First-principles data

crystal & space group & case & method & remark & result & experimental value \\
\hline
SnWO5 & Pm & +1.6% biaxial strain in the (001) plane, other dimensions held & DFT-PBE & - & hole mass (harmonic mean over directions) 2.117 m_e & - \\
orthorhombic WZr$_3$Te$_8$ & Imm2, #44 & - & rev-vdW-DF2 & - & density 7.050 g/cm³; mean distance to the nearest neighbour 2.848 Å; lattice constant a 3.790 Å; lattice constant b 27.85 Å; lattice constant c 6.598 Å; mean distance from the Zr site to its 6 nearest neighbours 2.903 Å & - \\
rock-salt lead(II) selenide & - & - & DFT-PBE & - & volume 29.9 Å³/atom & volume = 28.71 Å³/atom (diffraction) \\
monoclinic SrMn$_2$O$_4$ & C2/c, #15 & - & DFT-PBE & doubtful & mean electron effective mass 1.37 m_e & - \\
SbTe4 & P4/mcc & - & PET-OMAD-S (machine-learned potential) & - & volume 30.9 Å³/atom & - \\
InGaAlN3 & Cm & - & PET-OMat-S (machine-learned potential) & - & volume 12.7 Å³/atom & - \\
orthorhombic Zn$_6$CN$_2$Te & Pmn2$_1$, #31 & - & PET-MAD-S 1.6 (machine-learned potential) & - & lowest optical phonon at the zone centre (negative if imaginary) 34.61 cm⁻¹ & - \\
monoclinic ScGaO$_3$ & C2/m, #12 & on the lattice of LuGaO3 & DFT-PBE & - & mean electron effective mass 0.42 m_e & - \\
O3-NaRhO$_2$ & - & +3% biaxial strain in the (0001) plane & GW (G₀W₀@PBE) & - & theoretical smallest direct gap 2.605 eV & unstrained NaRhO2 (R-3m): band gap = 1.8 eV (298 K, UV-vis diffuse reflectance) \\
monoclinic ordered Ge$_{0.5}$Si$_{2.5}$N$_4$ & Pm, #6 & -2.25% biaxial strain in the (100) plane & MACE-MPA-0 (machine-learned potential) & - & volume 10.6 Å³/atom & - \\
hexagonal indium monosulfide & P6$_3$/mmc, #194 & on the lattice of InSe & DFT (LDA) & - & elastic constant C11 60.16 GPa; elastic constant C12 12.31 GPa; elastic constant C13 0.65 GPa; elastic constant C33 -0.72 GPa; elastic constant C44 4.67 GPa & - \\
L12 VPt$_3$ & - & - & DFT-PBEsol & - & volume 14.4 Å³/atom & volume = 14.49 Å³/atom (diffraction) \\